First-principles data

When polar orthorhombic ZrO$_2$ ((010) biaxial strain, ε = -3%) is calculated with DFT-PBEsol, the atomic volume is 10.8 Å^3/atom. In the lab, unstrained ZrO2 (Pca21) shows a volume of 11.28 Å³/atom (diffraction). When Al5NAs2Sb2 (R3m) is calculated with MACE-MPA-0 (machine-learned potential), the second-order elastic constant C$_{11}$ is -77.92 GPa, the second-order elastic constant C$_{12}$ is 214.8 GPa, the second-order elastic constant C$_{13}$ is 52.40 GPa, the second-order elastic constant C$_{33}$ is 131.6 GPa and the second-order elastic constant C$_{44}$ is 10.71 GPa. We ran DFT-r2SCAN on TaFe$_2$Al (P4/mmm, tetragonal) and found that its ΔE$_f$ is -0.17 eV atom⁻¹. When V$_2$C (P$\bar{3}$m1, trigonal) is calculated with DFT-PBEsol, the second-order elastic constant C$_{33}$ is 473.5 GPa, the second-order elastic constant C$_{44}$ is 55.43 GPa, the Poisson's ratio (Voigt–Reuss–Hill average) is 0.317, the polycrystalline longitudinal sound velocity is 7.870 km/s, the polycrystalline shear wave velocity is 4.071 km/s and the Debye temperature from elastic wave velocities is 618.3 K. In the lab, V2C (phase not stated) shows a Debye temperature of 490 K (calorimetric, low-temperature specific heat). When RuF2Cl2 (Cmmm) (on the lattice of RuF2Br2) is calculated with DFT-PBEsol, the maximum atom-resolved spin moment is 1.547 μ_B. We ran DFT-PBEsol on BaMg$_2$Ni$_3$ (P4/mmm, tetragonal) and found that its atomic volume is 17.0 Å^3/atom. We ran M06-SX on Ti3ZrO8 (P-42m) and found that its calculated minimum direct band gap is 4.784 eV. We ran vdW-DF3-opt2 on RuCoNi$_2$Si$_8$ (R$\bar{3}$m, rhombohedral) (under 3 GPa) and found that its density of states N(E) averaged over approximately E$_F$ ± 0.4 eV is 0.264 states/eV per atom. When MgSnSi2O7 (C2) is calculated with DFT-PBEsol, the calculated energy band gap is 3.44 eV. When Ni$_3$CuAl$_3$ (R3m, rhombohedral) is calculated with EAM (force field) (remark: doubtful: it relaxed to a cell whose proportions differ from the given one's by over 8%), the atomic volume is 13.4 Å^3/atom. When Ti$_4$IrCo (P4/mmm, tetragonal) is calculated with SevenNet-0 (machine-learned potential), the G$_{Hill}$ is 44.33 GPa, the Hill Young's modulus E$_H$ is 123.1 GPa, the second-order elastic constant C$_{11}$ is 235.4 GPa, the second-order elastic constant C$_{12}$ is 161.7 GPa, the second-order elastic constant C$_{13}$ is 158.4 GPa and the second-order elastic constant C$_{33}$ is 227.2 GPa. We ran TASK on Os$_2$PO$_5$ (I4$_1$/amd, tetragonal) (-2% [001] uniaxial strain) and found that its calculated energy band gap is 0.00 eV. When Fe$_{13}$Ge$_3$ (Pm$\bar{3}$m, cubic) (-0.75% [110] uniaxial strain) is calculated with DFT-PBEsol, the atomic volume is 11.1 Å^3/atom. We ran DFT-r2SCAN on Pb$_3$Si$_{13}$ (R3m, rhombohedral) (+1.5% [0001] uniaxial strain) and found that its mean lateral strain ε$_{lat}$ is -0.300 %. We ran DFT-r2SCAN on In5GaSb6 (C222) and found that its lattice parameter along the a axis is 6.487 angstrom, its cell parameter along the b axis is 19.45 angstrom, its c is 6.490 angstrom, its ρ$_{calc}$ is 5.576 g cm⁻³, its mean nearest-neighbor separation is 2.771 angstrom and its shortest bond length from Sb to its first coordination sphere is 2.688 angstrom. When CuCoBr2I2 (P1) is calculated with DFT-r2SCAN, the atomic volume is 32.6 Å^3/atom. When VHfS₂Se₂ (P3̄m1) (same cell size and shape as HfTaS₂Se₂) is calculated with DFT-HSE06, the magnetic moment is 0.17 μB/atom. We ran vdW-DF3-opt2 on Zr$_6$InSi (P$\bar{6}$m2, hexagonal) and found that its density of states N(E) averaged over approximately E$_F$ ± 0.2 eV is 0.678 states/eV per atom. When RbCo2Se2 (I4/mmm) is calculated with PBEsol+SOC, the density of states N(E) averaged over approximately E$_F$ ± 0.2 eV is 0.819 states/eV per atom, the maximum atom-resolved spin moment is 0.779 μ_B and the maximum on-site orbital magnetic moment (absolute value) is 0.018 μ_B. As measured, it has an ordered moment of 0.59 μB (single crystal, for Co, SQUID-VSM magnetisation). We ran DFT-HSE06 on Li$_7$Ni$_2$ (P$\bar{3}$1m, trigonal) (remark: without LO-TO splitting) and found that its highest optical phonon frequency at Γ is 469 cm-1. We ran MACE-MPA-0 (machine-learned potential) on Ti$_2$Nb$_2$Cr$_6$CoNi (P2/m, monoclinic) and found that its bulk modulus B is 190 GPa. When WV2CrN4 (Cmmm) is calculated with N12, the magnetic moment is 0.18 μB/atom. When IrCu$_8$ (I4/mmm, tetragonal) is calculated with GAM, the ΔE$_f$ is 0.06 eV atom⁻¹. When Lu$_6$Al$_2$O (Fm$\bar{3}$m, cubic) is calculated with MACE-MPA-0 (machine-learned potential), the ΔE$_f$ is -0.88 eV atom⁻¹. We ran r²SCAN+rVV10 on CdSnS$_2$ (Amm2, orthorhombic) and found that its ΔE$_f$ is -0.53 eV atom⁻¹. We ran r²SCAN+SOC on Pb$_2$SiC (R3m, rhombohedral) and found that its density of states N(E) averaged over approximately E$_F$ ± 0.2 eV is 0.226 states/eV per atom. When KH2PO3Te (Cm) is calculated with MACE-MPA-0 (machine-learned potential), the bulk modulus B is 20 GPa. When monoclinic SnCuYS₃ (P2₁/m) ((001) plane strained biaxially by +3%) is calculated with DFT-HSE06, the calculated energy band gap is 2.11 eV. When V7Mo2 (C2/m) is calculated with DFT-r2SCAN, the density of states N(E) averaged over approximately E$_F$ ± 0.2 eV is 1.304 states/eV per atom. When Zr$_2$Mo$_3$WO$_{16}$ (P1, triclinic) (+1% equibiaxial strain in (001), other strain components zero) is calculated with DFT-PBEsol, the electron effective mass is 1.81 m₀. We ran rev-vdW-DF2 on CuN3 (I41/amd) (at 2 GPa) and found that its atomic volume is 11.1 Å^3/atom. When Ag$_7$Ge (Fm$\bar{3}$m, cubic) (at the lattice parameters of Pd$_7$Ge) is calculated with N12-SX, the density of states N(E) averaged over approximately E$_F$ ± 0.2 eV is 0.258 states/eV per atom.